First-principles data

compound; space group; system; method; remark; ionisation energy [eV]; lab value
alpha-GeSe; Pnma; sheet, 1 layer; LDA; -; 4.40; GeSe (orthorhombic layered, Pnma): ionisation energy 5.48 eV (XPS)
TiO2-II; Pbcn, #60; (010)-oriented surface, 11.0-Å-thick slab; SCAN; -; 7.48; TiO2 (anatase, I41/amd): ionisation energy 7.3 eV (valence band maximum relative to vacuum)
PbFCl-type ZrOS; -; (100)-oriented surface, 14.4-Å-thick slab; PBEsol0; -; 6.95; -
ordered GaAs0.8Sb0.2; Imm2, #44; (100)-oriented surface, 8.2-Å-thick slab; PBE0@PBE; -; 5.54; -
Mg2CdO3 (magnesium cadmium oxide); C2/m, #12; (100)-oriented surface, 19.8-Å-thick slab; PBEsol; -; 4.77; -
ordered Ge0.5Si0.5O2; C2/m, #12; (100)-oriented surface, 13.1-Å-thick slab; r2SCAN; -; 6.62; -
ordered Al0.75In0.25P0.5Sb0.5; Cm, #8; (010)-oriented surface, 8.4-Å-thick slab; HSEsol; -; 5.66; -
Al2NP; R3m, #160; (11-20)-oriented surface, 3.5-Å-thick slab; PBEsol; -; 5.92; -
ordered Sn0.2Ge0.8Se0.4Te0.6; Cm, #8; (010)-oriented surface, 4.1-Å-thick slab; rSCAN; -; 4.77; -
beta-Si3N4; -; (0001)-oriented surface, 4.4-Å-thick slab; HSE06@PBE; -; 6.77; -
ZrSe3 (zirconium selenide); P2_1/m, #11; 2D sheet, 1L; PBE; -; 5.24; -
matlockite PbFCl; -; (100)-oriented surface, 8.0-Å-thick slab; HSE06@PBE; -; 7.31; -
ordered InP0.2As0.4Sb0.4; R3m, #160; (11-20)-oriented surface, 4.5-Å-thick slab; LDA; -; 5.20; -
Pt3SeS5; -; 2D sheet; r2SCAN; doubtful; 6.63; -
ordered In0.5Ga0.5As; P3m1, #156; (11-20)-oriented surface, 6.3-Å-thick slab; r2SCAN+D4; -; 5.46; -
Mg4I5Br3; Cm; sheet, 1 layer; HSE06@PBE; -; 7.05; -
Bi4Sb2Te9; -; neutral Bi-on-Sb antisite in a sheet, 30-atom cell; HSE06@PBE; -; 5.49; -
Ag2S (silver sulfide); Cmcm, #63; (100)-oriented surface, 9.3-Å-thick slab; PBEsol; -; 5.61; -
TlGaAlP3 (thallium gallium aluminum phosphide); Imm2, #44; (010)-oriented surface, 8.0-Å-thick slab; vdW-DF-cx; -; 5.26; -
CdPbSTe; R3m, #160; (11-20)-oriented surface, 6.3-Å-thick slab; PBEsol; -; 5.02; -
CdHfO3 (cadmium hafnium oxide); R3c, #161; (11-20)-oriented surface, 11.0-Å-thick slab; PBEsol; -; 6.39; -
AgInSSe; R3m, #160; (11-20)-oriented surface, 3.8-Å-thick slab; LDA; -; 6.24; -
BN; P-6m2; sheet, 2 layers; r2SCAN+rVV10; doubtful; 6.09; -
SrSbBr; Fdd2; (100) surface, 6.2 Å film; PBE0@PBE; doubtful: the cells may differ in a second way, such as a distortion that only some of them made, so their differences needn't come from the stated change; 4.67; -
LiNbO3; -; (10-11) film, about 9 Å thick, with Se for the outermost O; PBE; -; 6.64; -
ordered Mg0.4Cd0.2Zn0.4Te; Imm2, #44; (010)-oriented surface, 8.9-Å-thick slab; PBEsol; -; 5.46; -
ordered Sn0.5Ge0.5S0.25Se0.75; Pm, #6; 2D sheet, 1L; HSE06@PBE; doubtful; 4.94; -
4H-Ge; -; (0001)-oriented surface, H-passivated thin film, t = 13.1 Å; HSEsol; -; 4.74; -
ordered GaP0.4As0.6; Imm2, #44; (100)-oriented surface, 7.9-Å-thick slab; HSE06@PBE; -; 5.49; -
KAlF4; I-4m2; (100) surface, 11.0 Å film; PBE+D3(BJ); -; 8.61; -
Mg2ZnO3 (magnesium zinc oxide); I4/mmm, #139; (001)-oriented surface, 12.7-Å-thick slab; PBE; -; 4.46; -
CrOCl; Pmmn, #59; 2D sheet, 3 monolayers; PBE; -; 5.70; -